tetragonal K3Ca2F7 (I4/mmm) by GW (G0W0 from HSE06) -> calculated band-gap energy 10.31 eV
monoclinic Pt10NiPd (Cm) by HSE06 -> calculated band-gap energy 0.00 eV
monoclinic Cd2SnZnO4 (P2/m), under 16 GPa by r2SCAN -> calculated band-gap energy 0.00 eV
tetragonal Ba2Mn2O5 (P4/mmm) by AM05+SOC (remark: not the ground state) -> calculated band-gap energy 0.00 eV
rhombohedral Mg2CoZn3 (R-3m) by HISS -> calculated band-gap energy 0.00 eV
monoclinic C10H8I2N2Pt (C2/c), under 2 GPa by HSE03 -> calculated band-gap energy 2.14 eV
trigonal PbZn7O8 (P3m1) by LAK -> calculated band-gap energy 1.83 eV
tetragonal zirconium silicate (I41/amd) by TASK -> calculated band-gap energy 6.00 eV [experimental value: band gap 6.5 eV (body-centred tetragonal, approximate experimental value)]
tetragonal TaW6Co (P4/mmm) by r²SCAN+rVV10 -> calculated band-gap energy 0.00 eV
Fr2AsOF5 (I4mm), at 1.5 GPa by r²SCAN+D3(BJ) -> calculated band-gap energy 3.98 eV
trigonal BaAgAlF6 (P312) by AM05 -> calculated band-gap energy 3.19 eV
monoclinic MgTiS3 (C2/c) by r²SCAN0 -> calculated band-gap energy 3.22 eV
trigonal Zn5HgSe3Te3 (P3m1), strained +4.5% in shear between [11-20] and [1-100] by PBEsol (remark: doubtful: the gap is so narrow that the bands may be crossed or inverted) -> calculated band-gap energy 0.13 eV
orthorhombic Co2Pd2Cu3 (Imm2) by PBEsol -> calculated band-gap energy 0.00 eV
4Ha-niobium diselenide by r²SCAN+D3(BJ) -> calculated band-gap energy 0.00 eV [experimental value: band gap 0 eV (a metal, no gap)]
tetragonal SrMoPO2 (P4/mmm) by r²SCAN+rVV10 -> calculated band-gap energy 0.00 eV